formula  space group  case  experiment  theory  result
hexagonal Ti4MgSiC2  No. 187  -  -  DFT-PBEsol  lowest optical phonon at the zone centre (negative if imaginary) 86.88 cm⁻¹
orthorhombic Pt3Cu5  No. 65  -  -  DFT-r2SCAN  energy of formation -0.2 eV per atom
zinc-blende cadmium sulphide  -  -  CdS (wurtzite, zincblende): electron mass = 0.21 m_e (300 K)  TASK  mean electron mass 0.21 electron masses
orthorhombic Ir6NiRu  No. 65  (001) in-plane biaxial strain of +2.4%, no out-of-plane cell relaxation  -  DFT-PBEsol  energy relative to the unstrained cell 39.48 meV/atom; mean in-plane stress, positive in tension 18.35 GPa
Ca8Rh  Fm-3m  -  -  HISS  longitudinal speed of sound in a polycrystal 3.933 km/s; transverse speed of sound in a polycrystal 2.139 km/s; elastic Debye temperature 206.8 K
sulvanite Cu3VS4  -  -  optical gap = 1.3 eV (at an unstated temperature, by infrared absorption)  DFT-HSE06  calculated band gap 2.1 eV
trigonal Pt2Ni3In4  No. 156  -  -  DFT-PBEsol  bulk modulus 128 GPa
triclinic C6H6Br2As2O  No. 2  -  -  r2SCAN+D3(BJ)  energy of formation 0.0 eV per atom
orthorhombic VPd5  No. 65  ε_biax = -0.8% in the (100) plane  -  SOGGA  volume 14 Å³ per atom
tetragonal Sc4Fe2O  No. 139  -  -  DFT-r2SCAN  density 4.125 g/cm³; mean distance to the nearest neighbour 2.356 Å; lattice constant a 4.212 Å; lattice constant c 13.96 Å; mean distance from the Fe site to its 9 nearest neighbours 2.898 Å
trigonal NaPbLaBr6  No. 143  -  -  DFT-r2SCAN  volume 29 Å³ per atom
orthorhombic Ca2LaPt2PdGa3  No. 38  at p = 3 GPa  -  DFT-r2SCAN  density 8.607 g/cm³; mean distance to the nearest neighbour 2.749 Å; shortest distance from Ca to its first shell of neighbours 2.927 Å; longest distance from Ca to its first shell of neighbours 3.260 Å; change in volume -3.216 %
tetragonal WPt6Ga  No. 123  -  -  DFT (LDA)  volume 15 Å³ per atom
Ba3Mg3In2Ga  P-62m  +1% biaxial strain in the (11-20) plane  -  DFT-HSE06  volume 33 Å³ per atom
Ge3Si3N8  R3  +0.75% biaxial strain in the (0001) plane  -  PET-MAD-S 1.6+D3(BJ) (machine-learned potential)  energy relative to the unstrained cell 2.005 meV/atom; mean in-plane stress, positive in tension 4.138 GPa
rhombohedral K4CdCl6 (potassium hexachlorocadmate)  No. 167  ε_biax = -3% in the (0001) plane  -  MACE-MPA-0 (machine-learned potential)  energy relative to the unstrained cell 5.887 meV/atom; mean in-plane stress, positive in tension -1.077 GPa
orthorhombic WMo3CrC5  No. 38  -  -  DFT-r2SCAN  lattice constant a 2.795 Å; lattice constant b 2.883 Å; lattice constant c 24.83 Å; density 9.689 g/cm³; mean distance to the nearest neighbour 2.157 Å
rhombohedral Al6C3N2  No. 166  at p = 12 GPa  Al6C3N2 (R-3m) at ambient pressure: volume = 11.08 Å³/atom (diffraction)  SCAN+rVV10  volume 10 Å³ per atom
tetragonal Ba2Al2O5  No. 123  at p = 20 GPa  -  DFT-HSE06  calculated smallest direct gap 2.609 eV; shear modulus (Hill average) 108.0 GPa; Young's modulus (Hill average) 278.8 GPa; elastic constant C11 323.9 GPa; elastic constant C12 234.3 GPa; elastic constant C13 130.9 GPa
monoclinic YZrFeGe2  No. 12  -  -  DFT-HSE06  calculated band gap 0.0 eV
trigonal NaLiCuF6  No. 162  -  -  DFT-r2SCAN  density of states within about 0.4 eV of the Fermi level 0.417 states/eV per atom; spin polarisation near the Fermi level -2.99 %; largest spin moment on one atom 1.079 μB
rhombohedral Ir4Co  No. 166  -  -  DFT-PBEsol  density of states within about 0.2 eV of the Fermi level 1.023 states/eV per atom; spin polarisation near the Fermi level -10.48 %; largest spin moment on one atom 1.487 μB
rhombohedral LaZrN2  No. 166  ε_biax = +2.25% in the (0001) plane  -  DFT-PBEsol  density of states within about 0.2 eV of the Fermi level 0.264 states/eV per atom; mean Fermi velocity 7.510 10⁵ m/s; energy relative to the unstrained cell 13.73 meV/atom; mean in-plane stress, positive in tension 6.770 GPa
trigonal Ba3Nb2TiO9  No. 164  at p = 5 GPa  -  DFT-r2SCAN  density of states within about 0.4 eV of the Fermi level 0.231 states/eV per atom
monoclinic C18H10Cl2N2O4  No. 14  at p = 1.5 GPa  -  SCAN+rVV10  calculated smallest direct gap 0.318 eV
RuFe3Zn4  P4/mmm  -  -  DFT-PBEsol  lowest optical phonon at the zone centre (negative if imaginary) 96.99 cm⁻¹
cubic ZrIr7  No. 225  -  -  GFN1-xTB (tight binding)  volume 16 Å³ per atom
trigonal CaH2S2  No. 164  -  -  r2SCAN+rVV10  shear modulus (Hill average) 10.93 GPa; Young's modulus (Hill average) 27.96 GPa; elastic constant C11 44.61 GPa; elastic constant C12 24.15 GPa; elastic constant C13 9.61 GPa
MnCr2SnSe6  R3  -  -  DFT-HSE06  calculated band gap 0.6 eV
orthorhombic CsMg3ZnPAs2  No. 25  ε_biax = -1.5% in the (010) plane  -  QSGW  onset of strong absorption (10 per μm) 3.282 eV; reflectance at 589 nm 23.82 %; refractive index at 589 nm 2.907; extinction coefficient at 589 nm 0.022; refractive index at 193 nm 1.581; extinction coefficient at 193 nm 2.409
columbite titania  -  -  TiO2 (anatase, I41/amd): smallest direct gap = 3.5 eV  rSCAN  calculated smallest direct gap 3.169 eV
chalcopyrite silver indium diselenide  No. 122  ε_biax = +0.5% in the (110) plane  unstrained AgInSe2 (chalcopyrite, I-42d): a = 6.102, c = 11.69 Å (298 K), density = 5.8 g/cm³  DFT-HSE06  lattice constant a 6.166 Å; lattice constant c 11.96 Å; density 5.562 g/cm³; mean distance to the nearest neighbour 2.624 Å; shortest distance from Ag to its first shell of neighbours 2.678 Å; longest distance from Ag to its first shell of neighbours 2.681 Å